DFT results

Crystal & Symmetry & System & Functional & Remark & Result & expt. \\
\hline
Sc2InO & R-3m & - & PET-OMat-S (machine-learned potential) & - & volume 17.1 Å³ per atom & - \\
hexagonal silicon dioxide & P6₃22 & -3% [11̄00] uniaxial strain & r2SCAN meta-GGA & - & uniaxial stress, positive in tension -2.208 GPa & - \\
orthorhombic Ba₃Ga₂Ge₂ (barium gallium germanide) & Immm & (001) in-plane biaxial strain of -1.2% & GGA-PBEsol & - & volume 29.8 Å³ per atom & - \\
tetragonal CsRbCu₂F₆ (cesium rubidium copper fluoride) & I422 & at 4 GPa & r2SCAN meta-GGA & - & volume 13.8 Å³ per atom & - \\
monoclinic Hf₂IrSi₂ (hafnium iridium silicide) & C2/m & at 2 GPa & MACE-MPA-0 (machine-learned potential) & - & volume 16.4 Å³ per atom & - \\
rock-salt CaO & Fm-3m & -3.6% biaxial strain in the (110) plane & HSE06 hybrid DFT & doubtful & energy relative to the unstrained cell 29.70 meV/atom & - \\
trigonal Sn₂Mg₄STe₅ & P3m1 & - & MACE-MPA-0 (machine-learned potential) & without LO-TO splitting & top optical phonon 239 cm⁻¹ & - \\
rhombohedral TcCuF₆ (technetium copper fluoride) & R3̄ & - & GGA-PBEsol & doubtful: the average over energy may be far from the value at the Fermi level itself, and can even change the other way & density of states within about 0.2 eV of the Fermi level 1.518 states/eV per atom & - \\
Heusler SnMnCu₂ & - & uudd state & r2SCAN meta-GGA & - & theoretical band gap 0.00 eV & - \\
GdAlH6 & R-3m & on the lattice of PrAlH6 & HSE06 hybrid DFT & - & theoretical band gap 2.75 eV & - \\
tetragonal potassium chloroplatinate & P4/mnc & - & PET-OMAD-S (machine-learned potential) & - & volume 25.7 Å³ per atom & K2PtCl6 (Fm-3m): volume = 25.08 Å³/atom (22 K, diffraction) \\
hexagonal Ta₄Mo₃ intermetallic & P6/mmm & - & HSE06 hybrid DFT & - & theoretical band gap 0.00 eV & - \\
monoclinic C₄H₉PO₄Te & Pc & - & r2SCAN+rVV10 & - & hole mass (harmonic mean over directions) 1.405 m_e & - \\
monoclinic Hg₃ZnTeSe₃ & Cm & - & PET-OMat-S+D3(BJ) (machine-learned potential) & - & bulk modulus 46 GPa & - \\
hexagonal K₆AsBi & P6̄m2 & - & HSE06 hybrid DFT & - & energy of formation -0.39 eV per atom & - \\
tetragonal Ba₂TlNbO₆ (barium thallium niobium oxide) & I4/m & - & MACE-MPA-0+D3(BJ) (machine-learned potential) & - & energy of formation -2.53 eV per atom & - \\
FePdPtAu5 & Pmm2 & - & HISS & not the ground state & volume 16.5 Å³ per atom & - \\
rhombohedral KHBr₂ & R3̄m & - & GGA-PBEsol & - & energy of formation -1.13 eV per atom & - \\
orthorhombic VW₃Se₈ (vanadium tungsten selenide) & Imm2 & - & WC & doubtful: it includes the strain energy of another functional's geometry & energy of formation -0.56 eV per atom & - \\
monoclinic Co₂NiCu₃Sn₂ intermetallic & Pm & uniaxial ε_[001] = +1%, ε⊥ = 0 & SevenNet-0 (machine-learned potential) & - & energy relative to the unstrained cell 0.736 meV/atom; uniaxial stress, positive in tension 1.707 GPa & - \\
TiFe6Ge4Si2 & P6/mmm & - & HSE06 hybrid DFT & doubtful: the run may have ended in a false, metastable or unconverged electronic or spin state & density of states within about 0.4 eV of the Fermi level 0.323 states/eV per atom; largest spin moment on one atom 2.673 μB & - \\
tetragonal TlMoOF₂ & P4/mmm & ordered, space group P4/mmm & HSE06 hybrid DFT & doubtful: the k-mesh, or the interpolation on it, may be too coarse & net moment 0.14 μB per atom & - \\
trigonal Bi₂Se₂ICl & P3m1 & - & HSE06+D3 & - & theoretical band gap 1.36 eV & - \\
hexagonal In₃AuAl₃Ge₂ (indium gold aluminum germanide) & P6̄2m & - & GGA-PBEsol & - & energy of formation -0.05 eV per atom & - \\
C2H8MgN2O4Te2 & P21/c & at 8 GPa & DD-RSH-CAM & - & theoretical smallest direct gap 3.913 eV & - \\
rhombohedral SrMgSn₂O₆ (strontium magnesium tin oxide) & R3 & - & r2SCAN meta-GGA & - & energy of formation -2.38 eV per atom & - \\
orthorhombic AgLaSrS₂Se & Cmcm & - & AM05 & - & mean electron mass 1.11 electron masses & - \\
tetragonal PtPdLa₂Ge₂N₂ & P4̄m2 & -1.6% [110] uniaxial strain & PET-OMat-S (machine-learned potential) & - & volume 17.7 Å³ per atom & - \\
tetragonal TiMn₂Ga intermetallic & P4/mmm & - & GGA-PBEsol & doubtful & energy of formation -0.31 eV per atom & - \\
monoclinic Ba₄PtNi intermetallic & C2/m & - & GGA-PBEsol & - & energy of formation -0.27 eV per atom & - \\
hexagonal TiMo₂TaS₈ (titanium molybdenum tantalum sulfide) & P6̄m2 & +0.8% [11̄00] uniaxial strain & TASK & - & density of states within about 0.4 eV of the Fermi level 0.279 states/eV per atom & - \\
MnB4 & Immm & - & GGA-PBEsol & - & lattice constant a 2.932 Å; lattice constant b 4.589 Å; lattice constant c 5.347 Å; density 4.532 g/cm³; mean distance to the nearest neighbour 1.773 Å; shortest distance from B to its first shell of neighbours 1.705 Å & MnB4 (C2/m): density = 4.45 g/cm³ (X-ray density) \\